DFT results

KPb4S5 in I4/m | r2SCAN meta-GGA | logarithmic average phonon frequency ω_log in r2SCAN 10.3 meV | r2SCAN London penetration depth λL in the clean limit 118 nm | r2SCAN superconducting coherence length in the clean limit 42 nm | relative spread of the superconducting gap Δk across the Fermi surface in r2SCAN 35 % | λ⟨ω²⟩ (r2SCAN) 164 meV²
TiAl3-type Pt3V | r2SCAN meta-GGA | ΔEf -0.52 eV/atom [experimental value: formation enthalpy = -110 kJ/mol (direct synthesis calorimetry at 1473 K)]